DFT results

With PBE, we obtain for pyrite-type SiO₂ a volume of 7.5 Å^3/atom. In the lab, SiO2 (P3221) shows a volume of 12.54 Å³/atom (diffraction).
Calculations on monoclinic Eu₂H₂(BH₄)Cl (No. 8) with r²SCAN+U, with Eu²⁺ and U = 5 eV yield an energy gap Eg including the 4f states at the r2SCAN+U level of 2.62 eV.
With r2SCAN, we obtain for RbGdPdO3 (C2/m) a calculated density of 6.89 g/cm3, a formation energy ΔEcp relative to the most competing phases of 8 meV/atom and a cohesive energy per atom of 5.04 eV atom⁻¹.
With PBE, we obtain for orthorhombic Tb₂PdSi₃ (No. 69) a volume of 19.7 Å^3/atom.
Calculations on orthorhombic Cs₂CrTe₂ (No. 72) with PBE yield a calculated density of 4.24 g/cm3, a formation energy ΔEcp relative to the most competing phases of 62 meV/atom, a cohesive energy per atom of 2.73 eV atom⁻¹ and a density of states at the Fermi level of 0.68 per eV per atom.
With the Hubbard-I limit (on PBEsol, with multiplets scaled to measurement), we obtain for Sm6MoTe2 (P-62m) an energy of the unoccupied 4f level above the Fermi level of 0.73 eV and a valency of the lanthanide ion within Hubbard-I of 3.
With r2SCAN, we obtain for tetragonal NaEuAu₅Si₃ (No. 99) a largest atomic magnetic moment of 6.83 Bohr magnetons, a magnetization of 0.41 T, a modulus of the electron spin polarization P(EF) of 24 % and an energy change from FM to the most stable non-FM ordering of 0.0 meV per magnetic atom.
Calculations on Lu2HfH2O4 (P-3m1) with HSE06 yield a calculated E_gap of 3.85 eV.
With r²SCAN+rVV10, we obtain for rhombohedral MgO₂ (No. 166) (without spin polarization) a ΔHf of -1.84 eV atom⁻¹. As measured, MgO2 (Pa-3) has a formation enthalpy of -148.9 kcal/mol, or -2.152 eV/atom (298 K).
Calculations on TlBi2O4I (P4/mmm) with an optimally tuned hybrid (PBE-based) yield an optimally tuned short-range exact-exchange fraction of 36.1 % and a position variance ⟨r²⟩ − ⟨r⟩² of the tuning Wannier function of 2.81 Å².
Calculations on tetragonal K₄PdSn₄ (No. 82) with r2SCAN yield a magnetic moment of 0.00 μB/atom.
Calculations on NiRh3AlSi3 (R3) with r2SCAN yield a ΔHf of -0.82 eV atom⁻¹.